Relaxed structures from a DFT study of interstitial Fe in NbO2 (I41/a)

They can include metastable forms and reference structures, such as a clean host or a free molecule. Learned potentials proposed many of the starting structures, and made any amorphous part.

A periodic cell (FeNb32O64, net moment 2 μB), relaxed in HSE06 with forces of up to 0.19 eV/Å left:
97
Lattice="-6.8629 -6.8629 -2.9952 -6.8629 6.8629 -2.9952 0 0 -11.981" pbc="T T T"
O -12.002 0.177 -16.465
O -10.619 -1.717 -14.987
O -10.078 1.71 -14.921
O -7.024 1.731 -14.936
Nb -8.729 -1.676 -14.804
Nb -8.375 -5.14 -13.673
Nb -5.156 -1.584 -13.662
Nb -5.14 4.98 -13.65
Nb -8.549 1.884 -13.631
O -12.011 0.297 -13.513
O -5.137 0.327 -13.46
O -5.118 3.074 -13.477
O -8.6 3.793 -13.481
O -5.074 -3.596 -13.412
O -8.55 -3.211 -13.435
O -8.558 -0.165 -13.447
Nb -12.031 -1.611 -13.3
Nb -1.798 -1.719 -12.184
Nb -5.23 -5.165 -12.149
Nb -8.453 -1.677 -12.125
O -7.154 -5.106 -11.966
O -6.554 -1.774 -11.996
O -10.494 -1.736 -11.962
O -9.947 1.685 -12.006
O -7.241 1.746 -11.965
O -3.161 1.666 -11.979
O -6.519 5.126 -12.004
O -3.752 -1.579 -11.901
Nb -11.849 1.647 -11.817
Nb -5.291 1.698 -11.828
Nb -8.421 5.148 -11.819
Fe -3.52 0.165 -10.567
O -5.167 3.241 -10.557
O -5.131 -3.851 -10.454
O -8.624 -3.109 -10.524
O -8.609 -0.335 -10.472
O -1.527 -0.301 -10.534
O -8.644 3.629 -10.531
O -12.028 0.145 -10.426
O -5.506 0.166 -10.448
Nb -8.566 -5.007 -10.326
Nb -5.246 -1.935 -10.28
Nb -8.605 1.579 -10.312
O -3.611 -1.562 -9.111
O -3.06 1.629 -9.109
Nb -5.054 1.722 -9.145
O -7.049 -5.161 -9.025
O -10.655 -1.752 -9.004
O -6.773 -1.835 -8.986
O -7.092 1.803 -8.993
O -6.698 5.122 -8.953
O -10.121 1.715 -8.931
Nb -8.733 -1.735 -8.798
Nb -5.174 -1.615 -7.691
Nb -8.587 1.875 -7.658
Nb -5.157 4.991 -7.665
O -5.174 0.378 -7.55
O -5.123 -3.674 -7.519
O -8.576 -0.186 -7.476
O -1.692 -0.178 -7.545
O -11.985 0.308 -7.487
O -5.135 3.071 -7.49
O -8.605 3.791 -7.495
O -8.615 -3.269 -7.413
Nb -11.988 -1.584 -7.329
Nb -5.27 -5.164 -6.172
Nb -8.434 -1.708 -6.166
Nb -1.879 -1.699 -6.181
O -7.201 -5.149 -6
O -6.529 -1.721 -5.993
O -3.774 -1.691 -6.016
O -9.94 1.709 -6.003
O -7.212 1.723 -6.002
O -3.244 1.694 -6.047
O -6.522 5.124 -5.993
O -10.473 -1.725 -5.947
Nb -5.293 1.695 -5.851
Nb -11.837 1.722 -5.809
Nb -8.43 5.158 -5.844
Nb -1.719 1.586 -4.699
O -5.159 0.173 -4.553
O -5.107 -3.759 -4.532
O -8.586 -3.078 -4.483
O -8.575 -0.319 -4.492
O -1.722 -0.324 -4.486
O -5.137 3.223 -4.541
O -8.611 3.614 -4.546
Nb -8.531 -4.975 -4.394
Nb -5.144 -1.867 -4.334
Nb -8.558 1.585 -4.316
O -6.96 -5.1 -3.157
Nb -4.995 1.698 -3.194
O -6.68 -1.726 -3.032
O -3.623 -1.7 -3.026
O -3.09 1.695 -2.979
O -6.661 5.081 -2.983
O -1.689 -0.186 -1.513

A periodic cell (FeNb32O64, charge +3, net moment 5 μB), relaxed in HSE06 with forces of up to 0.20 eV/Å left:
97
Lattice="-6.8629 -6.8629 -2.9952 -6.8629 6.8629 -2.9952 0 0 -11.981" pbc="T T T"
Nb -11.787 -1.497 -16.479
O -12.037 0.371 -16.481
O -7.143 -5.085 -14.973
O -10.602 -1.626 -14.977
Nb -8.583 -1.367 -14.976
O -10.216 1.588 -15.042
O -7.018 1.835 -14.833
Nb -8.536 5.137 -14.828
Nb -5.149 -1.902 -13.656
Nb -8.67 1.453 -13.677
Nb -8.568 -4.944 -13.526
O -12.053 0.199 -13.464
O -5.134 0.196 -13.49
O -4.969 3.16 -13.463
O -8.911 3.557 -13.532
Fe -6.943 3.605 -13.496
O -8.57 -3.052 -13.44
O -5.215 -3.868 -13.273
O -8.575 -0.462 -13.246
Nb -8.578 5.101 -12.192
Nb -5.169 1.565 -12.142
O -7.235 1.839 -12.086
O -6.524 5.073 -12.103
O -7.243 -5.191 -11.993
O -10.435 -1.787 -12
O -6.518 -1.762 -11.964
O -3.751 -1.732 -12.016
O -9.99 1.617 -11.999
O -3.056 1.681 -12.038
Nb -11.913 1.685 -11.812
Nb -5.298 -5.208 -11.708
Nb -8.464 -1.777 -11.667
O -5.103 3.03 -10.694
O -5.15 -3.763 -10.496
Nb -4.99 -1.591 -10.535
O -8.535 -0.304 -10.468
O -1.784 -0.233 -10.476
O -12.019 0.139 -10.494
O -5.109 0.322 -10.529
O -8.66 3.794 -10.493
O -8.58 -3.194 -10.397
Nb -8.612 1.9 -10.393
Nb -5.157 4.957 -10.26
O -6.476 -1.714 -9.187
O -7.028 -5.224 -9.058
O -7.062 1.796 -9.07
O -10.576 -1.686 -8.957
O -3.859 -1.705 -9.014
O -10.097 1.739 -8.979
O -3.159 1.797 -9.009
Nb -5.067 2.033 -8.957
O -6.754 5.165 -9.022
Nb -8.407 -1.716 -8.771
Nb -11.906 -1.548 -7.669
O -1.795 -0.402 -7.684
Nb -8.577 1.872 -7.666
Nb -5.161 4.958 -7.742
O -5.221 -3.634 -7.491
O -8.572 -3.308 -7.516
Nb -5.447 -1.544 -7.452
O -8.583 -0.102 -7.477
O -5.281 0.331 -7.536
O -8.563 3.837 -7.461
O -12.009 0.359 -7.442
Nb -1.775 1.529 -7.253
O -5.17 3.041 -7.283
Nb -8.39 -1.729 -6.263
Nb -5.258 -5.19 -6.217
O -7.194 -5.184 -5.976
O -10.647 -1.643 -6.028
O -3.806 -1.626 -5.991
Nb -1.884 -1.402 -5.974
O -3.358 1.63 -6.013
O -7.22 1.739 -5.966
O -10.017 1.84 -5.948
O -6.472 5.121 -5.943
O -6.489 -1.732 -5.79
Nb -8.499 5.082 -5.755
Nb -5.313 1.69 -5.695
O -5.149 -3.835 -4.661
O -8.646 -0.373 -4.701
Nb -1.73 1.534 -4.718
Nb -8.529 -4.933 -4.452
O -8.585 -3.064 -4.517
O -5.181 0.166 -4.382
O -5.112 3.245 -4.42
O -8.497 3.689 -4.419
O -1.687 -0.417 -4.273
Nb -8.588 1.558 -4.261
Nb -5.111 -1.887 -4.22
Nb -4.975 1.713 -3.098
Nb -5.016 -4.847 -2.991
O -6.722 -1.695 -2.981
O -3.538 -1.791 -2.944
O -3.036 1.654 -2.946
O -6.454 5.119 -2.897
O -1.604 -0.35 -1.492

A periodic cell (FeNb32O64, charge +6), relaxed in DD-RSH-CAM with forces of up to 0.19 eV/Å left:
97
Lattice="-6.8629 -6.8629 -2.9952 -6.8629 6.8629 -2.9952 0 0 -11.981" pbc="T T T"
Nb -12.019 -1.551 -16.678
O -11.992 0.41 -16.424
O -7.07 1.693 -15.051
O -6.969 -4.974 -14.954
Nb -8.628 -2.006 -15.016
O -10.05 1.683 -15.033
O -10.686 -1.769 -14.923
Nb -8.583 -5.012 -13.687
Nb -5.125 -1.824 -13.701
Nb -8.562 1.55 -13.71
Nb -11.953 -1.684 -13.504
O -8.617 -0.427 -13.457
O -5.208 0.213 -13.537
O -12.033 0.276 -13.473
O -5.188 3.252 -13.482
O -8.54 3.61 -13.449
O -5.09 -3.792 -13.279
O -8.696 -3.026 -13.306
Nb -5.244 1.701 -12.201
Nb -8.466 5.152 -12.178
O -7.21 -5.127 -11.969
O -10.804 -1.813 -12.009
O -6.504 -1.73 -11.971
O -3.752 -1.727 -12.013
O -7.264 1.626 -11.979
O -10.048 1.657 -12.039
O -6.501 5.208 -11.969
Nb -5.319 -5.159 -11.868
Nb -8.349 -1.73 -11.866
O -3.344 1.767 -11.872
Nb -1.871 -1.712 -11.799
O -8.757 -0.367 -10.573
Nb -8.751 1.663 -10.648
O -8.47 3.764 -10.591
O -5.136 -3.768 -10.504
O -8.608 -3.079 -10.548
O -1.676 -0.188 -10.489
O -12.003 0.093 -10.536
O -5.112 0.24 -10.483
Nb -5.073 -1.69 -10.351
O -5.361 3.077 -10.436
Fe -7.044 3.23 -9.361
O -7.25 -5.148 -9.179
O -7.291 1.371 -9.249
O -6.634 -1.671 -9.114
O -9.922 1.795 -9.082
O -10.605 -1.745 -8.999
Nb -5.16 1.62 -8.997
O -3.118 1.717 -8.969
O -6.515 5.048 -8.99
O -3.603 -1.691 -8.912
Nb -5.285 -5.168 -8.807
Nb -8.57 -1.696 -8.829
Nb -5.143 -1.66 -7.613
Nb -8.47 1.939 -7.6
O -5.214 -3.567 -7.51
O -8.489 -3.233 -7.528
O -1.712 -0.355 -7.457
O -8.579 -0.151 -7.526
O -11.949 0.404 -7.512
O -5.201 0.394 -7.483
Nb -1.916 1.563 -7.497
Nb -8.246 -5.249 -7.437
O -4.994 2.997 -7.359
Nb -5.09 5.055 -7.362
Nb -11.988 -1.454 -7.347
O -8.757 3.948 -7.233
Nb -5.263 -5.148 -6.245
Nb -8.407 -1.672 -6.22
O -7.156 1.798 -6.067
O -10.52 -1.656 -5.981
O -3.732 -1.74 -6.027
O -3.019 1.657 -5.995
O -9.923 1.864 -6.025
O -6.505 5.118 -6.029
Nb -1.845 -1.829 -5.91
O -6.52 -1.653 -5.949
O -7.195 -5.155 -5.799
Nb -5.214 1.78 -5.788
Nb -8.525 5.193 -5.701
O -5.07 -3.761 -4.704
O -8.655 -3.042 -4.677
O -8.593 -0.371 -4.472
O -1.563 -0.316 -4.518
O -5.115 0.337 -4.51
O -5.099 3.124 -4.516
O -8.521 3.791 -4.472
Nb -8.576 1.516 -4.378
Nb -5.128 -1.803 -4.296
Nb -8.595 -4.999 -4.236
Nb -5.008 -4.797 -3.033
O -6.742 -1.871 -2.983
O -3.578 -1.558 -2.992
O -3.016 1.695 -3.022
O -6.611 5.2 -3.031
Nb -4.915 1.731 -2.838
O -1.686 -0.248 -1.395

A periodic cell (FeNb32O64, charge +6, net moment 2 μB), relaxed in DD-RSH-CAM with forces of up to 0.20 eV/Å left:
97
Lattice="-6.8629 -6.8629 -2.9952 -6.8629 6.8629 -2.9952 0 0 -11.981" pbc="T T T"
Nb -12.023 -1.582 -16.68
O -12.003 0.385 -16.42
O -6.984 -5.005 -14.969
Nb -8.636 -2.046 -15.004
O -10.059 1.687 -14.989
O -7.083 1.682 -15.014
O -10.656 -1.773 -14.94
Nb -8.577 -5.01 -13.696
Nb -5.096 -1.833 -13.71
Nb -8.57 1.586 -13.66
O -5.161 0.204 -13.564
Nb -11.951 -1.655 -13.514
O -11.974 0.3 -13.468
O -5.182 3.248 -13.491
O -8.613 -0.435 -13.436
O -8.529 3.596 -13.428
O -5.117 -3.796 -13.279
O -8.654 -3.033 -13.292
Nb -5.248 1.686 -12.2
Nb -8.482 5.174 -12.164
O -3.712 -1.765 -12.052
O -7.192 -5.115 -12.004
O -10.726 -1.79 -12.002
O -6.482 -1.725 -11.992
O -10.001 1.694 -11.96
Nb -5.323 -5.183 -11.889
Nb -8.326 -1.637 -11.892
O -7.24 1.627 -11.942
O -3.355 1.759 -11.862
O -6.498 5.183 -11.931
Nb -1.834 -1.746 -11.791
O -8.592 -3.074 -10.553
O -5.117 -3.775 -10.516
O -8.675 -0.362 -10.515
O -1.669 -0.206 -10.512
O -11.95 0.145 -10.516
O -5.083 0.163 -10.523
Nb -8.676 1.779 -10.544
Nb -5.048 -1.764 -10.373
Nb -11.885 -1.749 -10.412
O -8.498 3.757 -10.384
O -5.337 3.122 -10.34
O -7.222 -5.122 -9.19
O -6.633 -1.712 -9.127
O -7.225 1.462 -9.126
Nb -5.095 1.565 -9.139
O -10.046 1.705 -9.078
O -10.611 -1.789 -8.982
O -3.06 1.728 -9.025
O -6.406 5.263 -9.006
Nb -8.574 -1.744 -8.852
O -3.597 -1.719 -8.889
Fe -6.984 3.411 -8.878
Nb -5.243 -5.135 -8.808
Nb -5.189 -1.629 -7.657
O -1.687 -0.242 -7.562
Nb -8.702 1.744 -7.571
O -5.187 -3.555 -7.471
O -8.548 -3.257 -7.518
O -8.658 -0.241 -7.524
O -11.957 0.397 -7.481
O -5.129 0.363 -7.496
Nb -1.919 1.717 -7.5
O -5.281 3.046 -7.532
O -8.43 3.905 -7.534
Nb -8.201 -5.213 -7.447
Nb -12.005 -1.456 -7.353
Nb -5.273 -5.133 -6.248
Nb -8.428 -1.725 -6.209
O -10.54 -1.695 -6.004
O -6.547 -1.661 -5.971
O -3.856 -1.623 -5.992
Nb -2.034 -1.519 -6.007
O -7.225 1.676 -6.02
O -3.045 1.706 -6.05
O -6.465 5.16 -6.048
Nb -5.344 1.716 -5.85
O -9.984 1.84 -5.92
O -7.21 -5.144 -5.789
Nb -8.482 5.129 -5.785
O -5.073 -3.764 -4.689
O -8.655 -3.083 -4.669
O -5.136 3.05 -4.572
O -8.613 -0.411 -4.461
O -1.626 -0.241 -4.47
O -5.147 0.369 -4.531
O -8.499 3.77 -4.522
Nb -5.167 -1.83 -4.291
Nb -8.586 1.471 -4.32
Nb -8.619 -5.041 -4.242
O -3.536 -1.73 -3.096
O -6.624 5.17 -3.061
Nb -5.047 -4.805 -3.022
O -6.743 -1.865 -2.972
O -3.037 1.698 -3.006
Nb -4.916 1.739 -2.852
O -1.674 -0.335 -1.479

A periodic cell (FeNb32O64, charge +4), relaxed in DD-RSH-CAM with forces of up to 0.15 eV/Å left:
97
Lattice="-6.8629 -6.8629 -2.9952 -6.8629 6.8629 -2.9952 0 0 -11.981" pbc="T T T"
O -12.007 0.195 -16.455
O -7.049 -5.119 -15.018
O -10.573 -1.713 -14.979
O -10.053 1.636 -14.969
O -7.019 1.752 -15.021
O -6.754 5.064 -14.894
Nb -8.694 -1.744 -14.815
Nb -5.123 -1.495 -13.657
Nb -8.534 1.747 -13.684
Nb -5.121 5.008 -13.713
O -5.138 0.402 -13.491
O -5.124 -3.619 -13.45
O -8.54 -3.232 -13.416
O -8.499 -0.232 -13.445
O -12.044 0.34 -13.407
O -8.666 3.729 -13.425
Nb -11.982 -1.55 -13.318
O -5.113 3.047 -13.317
Nb -5.269 -5.139 -12.155
Nb -1.84 -1.702 -12.181
Fe -10.233 3.454 -12.249
Nb -8.43 -1.728 -12.149
O -9.963 1.585 -12.051
O -6.531 -1.715 -11.961
O -3.76 -1.677 -11.984
O -7.198 1.709 -11.97
O -3.227 1.714 -11.976
O -6.463 5.145 -11.999
O -7.171 -5.119 -11.937
O -10.496 -1.708 -11.92
Nb -8.312 5.254 -11.869
Nb -5.298 1.715 -11.765
Nb -1.689 1.596 -10.659
O -8.807 3.611 -10.713
Nb -12.041 -1.647 -10.639
O -4.905 -3.796 -10.532
O -1.654 -0.297 -10.486
O -5.181 0.226 -10.481
O -5.177 3.21 -10.502
O -8.593 -3.052 -10.445
O -8.582 -0.356 -10.434
O -12.031 0.335 -10.439
Nb -8.589 -5.038 -10.331
Nb -5.155 -1.776 -10.337
Nb -8.591 1.585 -10.301
O -3.571 -1.533 -9.1
Nb -4.977 1.719 -9.076
O -7.079 -5.013 -9.037
O -6.633 -1.775 -9
O -10.658 -1.714 -8.988
O -10.127 1.648 -8.989
O -7.084 1.706 -8.979
O -3.082 1.73 -8.982
O -6.675 5.099 -8.967
Nb -8.772 -1.732 -8.944
Nb -5.106 -5.051 -8.824
Nb -5.11 -1.932 -7.701
Nb -8.6 1.868 -7.653
O -8.562 -3.017 -7.518
O -8.552 -0.43 -7.515
O -1.685 -0.165 -7.498
O -5.131 0.217 -7.537
O -5.181 3.144 -7.483
O -8.592 3.73 -7.544
O -12.087 0.245 -7.409
O -5.392 -3.895 -7.222
Nb -5.293 1.637 -6.256
Nb -1.855 -1.737 -6.215
O -7.256 -5.215 -5.989
O -10.429 -1.729 -6.041
O -6.51 -1.724 -6.007
O -3.762 -1.739 -6.008
O -9.937 1.658 -6.028
O -7.202 1.657 -6.031
O -3.233 1.754 -5.989
O -6.575 5.158 -6.042
Nb -8.423 -1.702 -5.929
Nb -8.462 5.141 -5.859
Nb -11.849 1.711 -5.775
Nb -5.339 -5.188 -5.683
O -5.184 3.045 -4.717
O -1.727 -0.315 -4.599
O -5.136 0.396 -4.561
Nb -1.734 1.556 -4.643
O -8.61 3.614 -4.577
O -5.166 -3.772 -4.475
O -8.564 -3.106 -4.545
O -8.535 -0.346 -4.534
Nb -5.148 -1.503 -4.378
Nb -8.563 1.65 -4.353
Nb -8.583 -5.09 -4.31
Nb -5.181 4.997 -4.274
O -6.629 -1.712 -3.068
O -3.645 -1.697 -3.1
O -3.119 1.802 -3.056
Nb -5.005 2.081 -3.026
O -1.761 -0.191 -1.584

A periodic cell (FeNb32O64, charge +4, net moment 4 μB), relaxed in DD-RSH-CAM with forces of up to 0.12 eV/Å left:
97
Lattice="-6.8629 -6.8629 -2.9952 -6.8629 6.8629 -2.9952 0 0 -11.981" pbc="T T T"
O -11.995 0.193 -16.498
O -7.048 -5.126 -15.008
O -10.561 -1.714 -14.996
O -7.006 1.739 -15.036
O -10.052 1.684 -14.945
O -6.747 5.101 -14.913
Nb -8.701 -1.758 -14.801
Nb -8.482 1.661 -13.696
Nb -5.122 5.016 -13.716
Nb -5.122 -1.507 -13.648
O -5.128 -3.622 -13.468
O -12.024 0.323 -13.467
O -5.126 0.384 -13.503
O -8.619 3.706 -13.482
O -8.558 -3.251 -13.401
O -8.536 -0.259 -13.387
Nb -11.984 -1.601 -13.295
O -5.12 3.055 -13.331
Nb -5.292 -5.152 -12.198
Nb -1.842 -1.699 -12.172
Nb -8.431 -1.764 -12.103
O -7.186 -5.145 -11.954
O -6.543 -1.71 -11.962
O -3.754 -1.706 -11.957
O -9.953 1.616 -12
O -7.185 1.687 -11.991
O -3.224 1.717 -11.99
O -6.451 5.152 -12.002
O -10.503 -1.727 -11.906
Nb -5.285 1.706 -11.788
Nb -8.293 5.242 -11.818
Nb -1.693 1.574 -10.651
O -5.091 -3.83 -10.578
Nb -12.034 -1.627 -10.621
O -8.671 3.618 -10.612
O -1.691 -0.319 -10.455
O -5.132 0.221 -10.462
O -12.06 0.316 -10.456
O -5.158 3.238 -10.531
O -8.603 -3.07 -10.439
O -8.587 -0.363 -10.444
Nb -8.614 -5.037 -10.322
Nb -5.21 -1.752 -10.292
Nb -8.567 1.582 -10.296
Fe -3.417 -3.411 -9.52
Nb -4.984 1.743 -9.146
O -7.108 -5.03 -8.972
O -10.671 -1.709 -9.007
O -6.725 -1.745 -8.996
O -3.553 -1.58 -8.955
O -10.093 1.637 -8.993
O -7.06 1.689 -8.95
O -3.091 1.715 -8.958
O -6.667 5.102 -8.955
Nb -5.154 -5.154 -8.935
Nb -8.76 -1.718 -8.891
Nb -5.176 -1.795 -7.68
Nb -8.587 1.847 -7.651
O -8.594 -3.021 -7.497
O -8.574 -0.411 -7.49
O -1.638 -0.167 -7.461
O -12.067 0.289 -7.47
O -5.158 0.285 -7.532
O -5.192 3.113 -7.486
O -8.59 3.721 -7.526
O -5.143 -3.891 -7.351
Nb -1.86 -1.745 -6.191
Nb -5.31 1.672 -6.231
O -10.429 -1.72 -6.054
O -7.213 -5.136 -6.027
O -6.533 -1.712 -6.032
O -3.763 -1.712 -6.009
O -9.933 1.663 -6.022
O -7.211 1.656 -5.997
O -3.256 1.746 -5.968
O -6.575 5.146 -6.03
Nb -8.456 -1.716 -5.875
Nb -8.462 5.131 -5.863
Nb -11.845 1.719 -5.817
Nb -5.314 -5.129 -5.743
O -5.186 3.075 -4.72
O -1.728 -0.314 -4.555
Nb -1.754 1.553 -4.638
O -8.601 3.616 -4.559
O -5.167 -3.735 -4.501
O -8.555 -3.121 -4.523
O -8.543 -0.343 -4.519
O -5.138 0.403 -4.549
Nb -5.147 -1.499 -4.37
Nb -8.575 -5.119 -4.299
Nb -8.573 1.654 -4.349
Nb -5.18 5.033 -4.291
O -6.636 -1.697 -3.054
O -3.648 -1.703 -3.095
O -3.117 1.806 -3.03
Nb -4.993 2.087 -3.035
O -1.74 -0.184 -1.612

A periodic cell (FeNb32O64, charge +3, net moment 1 μB), relaxed in DD-RSH-CAM with forces of up to 0.25 eV/Å left:
97
Lattice="-6.8629 -6.8629 -2.9952 -6.8629 6.8629 -2.9952 0 0 -11.981" pbc="T T T"
O -12.007 0.276 -16.556
Nb -11.747 -1.702 -16.451
O -7.082 -5.054 -14.993
Nb -8.594 -1.354 -14.96
O -10.206 1.625 -14.994
O -10.57 -1.64 -14.928
O -7.017 1.827 -14.848
Nb -8.518 5.19 -14.772
Nb -8.687 1.48 -13.689
Nb -8.588 -4.963 -13.637
Nb -5.137 -1.613 -13.633
O -12.078 0.287 -13.53
O -4.909 3.029 -13.497
O -8.817 3.58 -13.508
O -8.569 -2.989 -13.413
O -5.138 0.3 -13.447
Fe -6.829 3.507 -13.416
O -5.175 -3.593 -13.338
Nb -12.043 -1.614 -13.271
O -8.581 -0.424 -13.244
Nb -5.321 -5.153 -12.147
O -7.173 1.815 -12.072
O -6.545 5.081 -12.08
O -7.255 -5.118 -11.96
O -10.513 -1.735 -11.989
O -3.74 -1.681 -11.997
O -10.026 1.616 -11.984
O -3.188 1.684 -12.029
O -6.514 -1.732 -11.943
Nb -11.92 1.656 -11.814
Nb -5.203 1.675 -11.816
Nb -8.428 -1.813 -11.736
O -5.14 3.237 -10.575
O -8.647 3.716 -10.583
O -5.142 -3.792 -10.484
Nb -4.941 -1.908 -10.526
O -8.549 -0.313 -10.494
O -5.146 0.202 -10.478
O -8.595 -3.159 -10.424
O -1.731 -0.124 -10.45
O -12.052 0.148 -10.417
Nb -8.613 1.8 -10.342
O -6.484 -1.729 -9.201
Nb -1.722 -1.696 -9.171
Nb -5.03 1.73 -9.157
O -7.094 -5.215 -9.069
O -10.581 -1.69 -8.962
O -3.874 -1.716 -8.988
O -10.116 1.736 -8.965
O -7.083 1.783 -8.973
O -3.123 1.775 -8.955
O -6.703 5.093 -8.999
Nb -8.417 -1.713 -8.793
Nb -8.594 1.825 -7.651
Nb -5.166 4.983 -7.686
Nb -11.881 -1.572 -7.636
O -5.241 -3.641 -7.532
O -8.559 -3.32 -7.497
Nb -5.496 -1.584 -7.478
O -1.767 -0.361 -7.521
O -8.583 -0.119 -7.464
O -5.251 0.283 -7.526
O -12.019 0.333 -7.43
O -5.149 3.094 -7.425
O -8.572 3.796 -7.356
Nb -1.75 1.541 -7.348
Nb -8.438 -1.726 -6.269
Nb -5.305 -5.154 -6.178
O -10.622 -1.689 -6.103
Nb -1.951 -1.786 -5.967
O -3.847 -1.737 -6.03
O -3.241 1.64 -6.032
O -7.205 1.734 -5.951
O -7.214 -5.169 -5.949
Nb -11.869 1.806 -5.884
O -9.972 1.809 -5.933
O -6.496 5.13 -5.924
O -6.514 -1.741 -5.819
Nb -5.31 1.719 -5.805
Nb -8.486 5.156 -5.756
O -8.632 -0.359 -4.685
Nb -1.723 1.568 -4.661
O -5.139 -3.761 -4.568
O -8.63 -3.015 -4.491
O -5.153 0.161 -4.537
O -5.113 3.22 -4.451
O -1.689 -0.41 -4.406
O -8.533 3.777 -4.435
Nb -8.57 -4.886 -4.35
Nb -5.125 -1.857 -4.27
Nb -8.588 1.58 -4.266
Nb -4.957 1.667 -3.158
O -6.687 -1.663 -3.003
O -3.589 -1.712 -2.978
O -3.046 1.632 -2.981
O -6.458 5.075 -2.873
O -1.636 -0.331 -1.473

A periodic cell (FeNb32O64, charge +2, net moment 6 μB), relaxed in DD-RSH-CAM with forces of up to 0.17 eV/Å left:
97
Lattice="-6.8629 -6.8629 -2.9952 -6.8629 6.8629 -2.9952 0 0 -11.981" pbc="T T T"
Nb -11.828 -1.714 -16.575
O -12.044 0.217 -16.519
O -7.054 -5.084 -14.996
O -10.581 -1.634 -15.019
Nb -8.633 -1.389 -14.98
O -10.2 1.615 -14.994
O -7.001 1.774 -14.855
Nb -8.676 1.445 -13.695
Nb -8.565 -4.943 -13.625
Nb -5.162 -1.59 -13.636
O -8.778 3.566 -13.557
O -12.044 0.276 -13.532
O -4.928 3.092 -13.495
Fe -6.841 3.372 -13.454
O -5.169 -3.596 -13.378
O -8.588 -3.016 -13.442
O -5.129 0.307 -13.423
Nb -12.049 -1.613 -13.302
O -8.581 -0.464 -13.264
Nb -5.32 -5.151 -12.141
O -3.183 1.702 -12.052
O -6.541 4.997 -12.121
O -7.233 -5.124 -11.967
O -10.51 -1.74 -12.007
O -6.537 -1.746 -11.956
O -3.804 -1.692 -11.974
O -9.989 1.643 -12.003
O -7.138 1.823 -12.049
Nb -1.823 -1.662 -11.811
Nb -11.907 1.66 -11.79
Nb -5.149 1.661 -11.764
Nb -8.478 -1.78 -11.69
O -5.138 -3.798 -10.487
Nb -5.07 -1.926 -10.477
O -8.567 -0.314 -10.508
O -1.753 -0.117 -10.471
O -5.158 0.191 -10.452
O -5.13 3.234 -10.545
O -8.647 3.796 -10.486
O -8.596 -3.181 -10.431
O -12.009 0.164 -10.4
Nb -8.613 1.932 -10.344
O -6.567 -1.745 -9.207
Nb -1.78 -1.68 -9.223
O -7.006 -5.228 -9.052
Nb -5.003 1.731 -9.132
O -10.607 -1.721 -8.971
O -3.868 -1.73 -8.995
O -7.094 1.776 -8.991
O -3.125 1.758 -8.952
O -6.707 5.186 -8.99
O -10.091 1.749 -8.934
Nb -8.543 -1.717 -8.786
O -1.765 -0.377 -7.675
Nb -5.151 4.995 -7.671
Nb -8.57 1.86 -7.642
O -5.189 -3.628 -7.504
O -8.561 -3.311 -7.526
Nb -11.946 -1.569 -7.51
Nb -5.449 -1.583 -7.5
O -8.582 -0.118 -7.477
O -5.258 0.285 -7.526
O -5.182 3.107 -7.458
O -12.002 0.32 -7.407
O -8.592 3.869 -7.427
Nb -1.741 1.555 -7.266
Nb -8.407 -1.739 -6.269
Nb -5.273 -5.145 -6.159
O -7.17 -5.165 -5.956
O -10.499 -1.732 -6.021
O -3.785 -1.629 -5.999
Nb -1.897 -1.388 -5.969
O -3.327 1.673 -6.043
O -7.216 1.772 -5.968
O -6.494 5.114 -5.975
O -9.963 1.789 -5.941
O -6.477 -1.768 -5.841
Nb -5.28 1.729 -5.795
Nb -11.856 1.793 -5.838
Nb -8.44 5.05 -5.773
O -8.576 -0.372 -4.697
Nb -1.713 1.546 -4.709
O -5.118 -3.755 -4.507
O -8.574 -3.067 -4.49
O -5.186 0.166 -4.535
Nb -8.533 -4.937 -4.359
O -5.129 3.209 -4.413
O -8.554 3.726 -4.41
Nb -5.106 -1.85 -4.267
O -1.706 -0.409 -4.272
Nb -8.58 1.553 -4.269
Nb -4.921 1.647 -3.166
O -6.684 -1.673 -3.012
O -3.044 1.641 -2.978
O -3.601 -1.725 -2.938
O -6.539 5.018 -2.885
O -1.632 -0.361 -1.491
